DFT results

PBEsol gives the (103) surface of Co2ZnSi in P4/mmm (no spin) a surface energy σ of 2.16 J m-2.
r²SCAN gives Al₃Fe₇ in C2/m a largest atomic magnetic moment of 2.69 μ_B, a saturation magnetization of 1.63 T, an unsigned degree of spin polarisation at EF of 10 % and an energetic preference for ferromagnetism over the lowest-lying alternative ordering of 59 meV per magnetic atom.
r²SCAN gives Ti₃C₂ in P3̄m1 an E_f of -0.85 eV per atom.
r²SCAN predicts that IrGaO₄ in Cmmm has an atomic volume of 10.4 Å3/atom.
r²SCAN gives phenacite-type lithium orthomolybdate an ε_inf of 2.79, a frequency of the lowest-lying optical mode of 56 cm⁻¹, a frequency of the highest optical mode at the Γ point (LO–TO splitting included) of 939 cm⁻¹ and a reciprocal effective permittivity for polarons (1/ε∞ − 1/ε0) of 0.169.
r²SCAN, quasi-harmonic to first order predicts that LaHf3N4 in P63/mmc has a r2SCAN-calculated average linear thermal expansivity at room temperature of 7.0 ppm/°C, a mean αL (r²SCAN, 300–1000 K) of 7.96 ppm/°C, a mode-averaged Grüneisen parameter at room temperature calculated with the r²SCAN functional of 1.68 and a constant-volume thermal pressure coefficient at room temperature from the r2SCAN functional of 4.42 MPa/K.
G0W0 from r²SCAN predicts that zircon-type ScVO4 in I41/amd has an onset energy of fast electron-initiated impact ionization (G0W0) of 8.84 eV, a calculated G₀W₀ QP energy gap taken as input to the ionization rates of 4.79 eV, a G0W0 onset energy for rapid impact ionization by hot holes of 17.0 eV and a G_0W_0 lifetime τe at E − E_CBM = 15 eV of 0.90 fs. Experiment gives ScVO4 (I41/amd) an optical gap of 3.49 eV (77 K, lowest band of the luminescence excitation spectrum).
PBEsol predicts that titanium aluminium carbide 312 in P6₃/mmc has a bulk resistivity at room temperature of 16.2 uOhm cm. As measured, it has a resistivity of 35.3 μΩ cm (polycrystal, 300 K).
r²SCAN predicts that Al₃AsSe₃ in Cm has a lattice contribution to the thermal conductivity at room temperature, maximized over direction (Boltzmann equation, r2SCAN functional) of 17.23 W/m·K.
r²SCAN predicts that CoMn₂Ge in Imm2 has a B0 of 114 GPa.
r²SCAN predicts that CaSbO₃ in R3 has a magnetic moment per atom of 0.00 μB/atom.
r²SCAN gives scheelite-type barium tungsten oxide a lattice contribution to the thermal conductivity at room temperature, maximized over direction (Boltzmann equation, r2SCAN functional) of 2.63 W/m·K.
HSE06 gives SnCdNa₂S₄ in I4̄ a magnetic moment per atom of 0.00 μB/atom.
r²SCAN+rVV10 predicts that AlPdMg in Pnma has an a-axis plasma frequency of 4.70 eV, an ωp (E ∥ b) of 6.55 eV, a plasma frequency for light polarized along c of 5.36 eV and a largest principal plasma frequency of 6.55 eV.
linear response in r²SCAN predicts that Al₄Mo in Cm has a r2SCAN electron-phonon coupling constant λ including any spin-orbit correction of 0.41.
perturbation theory (r²SCAN+U) gives TiGe2O6 in P42/mnm (temperature: 900, bands: hse06, carriers: holes, doping: 19) an optical dielectric constant (AMSET input) of 4.9.
HSE06 gives Sr3AlN3 in P63/m a calculated Eg of 1.41 eV.
HSEsol predicts that TlBrCl in Fmm2 has a calculated smallest direct gap of 3.55 eV, a bandgap calculated with spin–orbit coupling (SOC) of 2.98 eV, a crystallographic density Dx of 5.00 g/cm³ and an energy relative to competing phases of 11 meV per atom.
Boltzmann equation in r²SCAN+U gives TaNiO₄ in I4₁md (remark: without scattering by spins) a lattice thermal conductivity anisotropy κ_max/κ_min at room temperature (r2SCAN+U, BTE) of 1.30, a lowest directional κL at room temperature (r2SCAN+U, phonon BTE) of 7.71 W/m·K and an average lattice thermal conductivity at room temperature (r2SCAN+U) of 8.50 W/m·K.
r²SCAN gives Mn₃Cd₂O₈ in C2/m a maximum IR mode intensity of 2403 km/mol per formula unit, a volume-normalized sum of all IR mode intensities of 81.94 km/mol per Å³, an IR intensity ratio I_max/ΣI of 20 % and a maximum zone-center phonon frequency without the nonanalytic correction of 693 cm⁻¹.
r²SCAN gives SrPtSn in Pnma (wavelength: 827, thickness: 10) a minimum plasma energy over polarizations of 2.85 eV, an intermediate-to-maximum principal plasma frequency ratio of 0.92, a 827 nm reflectivity of 63 %, a plasmonic quality factor −ε1/ε2 at 827 nm of 0.58, a lightness L* of 71 and an a* value of 9.
r²SCAN+rVV10 gives the (10-11) surface of AuSb in P63/mmc an E_vac − EF of 4.71 eV.
vdW-DF-cx gives InGeTe in R-3m a crystallographic density Dx of 5.66 g/cm³, an energy relative to competing phases of 52 meV per atom and an electronic DOS g(EF) of 0.03 per eV per atom.
r²SCAN predicts that Sr₂CaB₂O₆ in C2/c has a calculated Eg of 5.32 eV.
r²SCAN+rVV10 predicts that Sr₄Se₃S in Pm3̄m has a B0 of 48 GPa.
vdW-DF-cx gives strontium digermanide in P3̄m1 a crystallographic density Dx of 5.19 g/cm³, an energy relative to competing phases of -37 meV per atom and an electronic DOS g(EF) of 0.13 per eV per atom.
HSE06 gives CaBa₂P₂ in Cmc2₁ an atomic volume of 33.8 Å3/atom.
isotropic Eliashberg theory in r²SCAN gives Zr₄ScN₄ in I4/m a superconducting critical temperature Tc from the isotropic Eliashberg equations of 10.7 K.
r²SCAN+rVV10 predicts that CsCl-type CdCa has a magnetic moment per atom of 0.00 μB/atom.
r²SCAN gives SnInO₃ in P3̄1m an atomic volume of 17.1 Å3/atom.
r²SCAN predicts that MgCu₂GeTe₄ in I4̄2m has a calculated Kane parameter Ep for the transition across the lowest direct bandgap of 4.86 eV.
r²SCAN gives Au₂Ca(121) surface in Imma a surface energy σ of 0.71 J m-2.